## TiAs2 (010) surface in Pnnm, orthorhombic, 3.3 Å thick layer
PET-MAD-S 1.6 (machine-learned potential) results
remark: doubtful
specific surface energy: 0.78 J/m²

## TiZrSi2 (100) surface in Pmn21, orthorhombic, 7.5 Å thick layer
r²SCAN results
WF: 3.70 eV

## AlW2Ti2C3 in P3m1, trigonal
r²SCAN results
cell length a: 3.047 Å
c-axis length: 23.72 Å

## Ag2BrI (11-20) surface in R3m, rhombohedral, 4.5 Å thick layer
GGA-PBE results
ionization energy: 5.43 eV

## FeCoNi in Imm2
PET-OMat-S (machine-learned potential) results
compression modulus: 169 GPa
lab value: FeCoNi (alloy, Fm-3m): bulk modulus 177 GPa (from single-crystal sound velocities)

## GeSb2Te4 in R3m, rhombohedral
rev-vdW-DF2 results
ΔEf: -0.12 eV per atom
lab value: GeSb2Te4 (phase not stated): formation enthalpy -92 kJ/mol

## Ca2Rb2Cs3As3 in Imm2, orthorhombic
RPBE results
remark: doubtful: it includes the strain energy of another functional's geometry
ΔE_mix vs. I4/mmm Rb5Ca2As3 and I4/mmm Cs5Ca2As3: 3.278 meV per atom

## SnMg2SiN4 in Pc, monoclinic, neutral missing N atom (site 1 of 4), 32 atoms per supercell
r²SCAN results
theoretical widest band gap in the vicinity of the Fermi level: 1.167 eV
theoretical energy gap between occupied and unoccupied states: 0.625 eV

## CuLaO3 (11-20) surface in R-3c, rhombohedral, 11.0 Å thick layer
GGA-PBEsol results
average nearest-neighbor distance: 1.988 Å
shortest interatomic contact: 1.847 Å

## marcasite-type CoTe2 (001) surface, 3.9 Å thick layer
GGA-PBE results
remark: doubtful
DOS within ~0.2 eV of EF: 0.938 states/eV per atom
largest single-site spin moment (m_max): 0.000 μB

## tetragonal MoNiSr2O6, Fe replacing Ni, 1 in every 4 substituted
GGA-PBEsol results
remark: doubtful
energy of substitution: -0.93 eV

## AgGaTe2 in I-42d, Zn substituting for Ag, 1 in 8
r²SCAN results
energy of substitution: 0.42 eV

## Ru2Rh3Co3 in P3m1, Zn substituting for Rh (site 1 of 3), 8.33% Zn
GGA-PBEsol results
cell length a: 2.632 Å
c-axis length: 16.66 Å
average bond length at the dopant site (12 nearest neighbors): 2.613 Å
change in cell volume per atom: -0.186 %

## NiRuSi4 in P4/mmm, tetragonal
r²SCAN+rVV10 results
cell volume per atom: 13.8 Å³ per atom

## MoTiNH (11-20) surface in R3m, rhombohedral, 7.4 Å thick layer
LDA results
DOS within ~0.2 eV of EF: 0.602 states/eV per atom

## Ag3Pd (11-20) surface in P-6m2, hexagonal, 4.2 Å thick layer
GGA-PBEsol results
specific surface energy: 1.38 J/m²

## 1T-CrTe2
LDA results
magnetic moment per atom: 0.81 μ_B/atom
lab value: saturation moment per atom 0.5667 μB

## Zn2SSe (11-20) surface in P3m1, trigonal, 5.9 Å thick layer
LDA results
ionization energy: 6.10 eV

## MoWO6 in Amm2, orthorhombic, free-standing 2D crystal, layer count 1
GGA-PBEsol results
remark: doubtful
WF: 8.02 eV

## Al3Co in P4/mmm, tetragonal
r²SCAN results
DOS within ~0.4 eV of EF: 0.422 states/eV per atom

## Ge3N4 in P31c, trigonal, C replacing N (site 3 of 4), 1 in every 16 substituted
r²SCAN results
cell length a: 8.296 Å
c-axis length: 5.902 Å
average bond length at the dopant site (3 nearest neighbors): 1.903 Å
change in cell volume per atom: 1.009 %

## CdPbSeTe (11-20) surface in R3m, rhombohedral, 6.4 Å thick layer
LDA results
specific surface energy: 0.40 J/m²

## AgPAsI (110) surface in Pmm2, orthorhombic, 8.2 Å thick layer
r²SCAN results
remark: doubtful
DOS within ~0.2 eV of EF: 0.151 states/eV per atom

## BNbO4 (110) surface in I41/amd, tetragonal, 6.5 Å thick layer
WC results
CBM depth below vacuum: 5.09 eV

## Mo3WSe2Te6 in P-6m2, hexagonal, Br replacing Se, 1 in every 6 substituted
rev-vdW-DF2 results
cell length a: 3.480 Å
c-axis length: 27.62 Å
average bond length at the dopant site (3 nearest neighbors): 2.678 Å
change in cell volume per atom: 0.189 %

## alpha-SnS in Pnma, (110) surface, 9.5 Å film
GGA-PBEsol results
remark: doubtful: it includes the strain energy of another functional's geometry
specific surface energy: 0.47 J/m²

## NbTaNa2S6 in R3, rhombohedral
GGA-PBE results
ΔEf: -0.91 eV per atom

## Ge3Si3N8 in R3, In substituting for Ge, 1 in 6
LDA results
remark: doubtful: it includes the strain energy of another functional's geometry
energy of substitution: 2.48 eV

## CsRbH2 in R-3m
PBE+D4 results
average electron effective mass: 0.47 m_0

## BaSb2 (010) surface in C2/m, monoclinic, 12.9 Å thick layer
GGA-PBEsol results
DOS within ~0.2 eV of EF: 0.510 states/eV per atom

## C15 Pt2Na, neutral missing Na atom, 24-atom cell, Pt-rich growth conditions
r²SCAN results
energy of formation: 1.27 eV

## NaKH2S2 in Pm, monoclinic, neutral missing H atom (site 2 of 2), 36 atoms per supercell
LDA results
total spin magnetic moment of the cell: 0.999 μB
largest single-site spin moment (m_max): 0.392 μB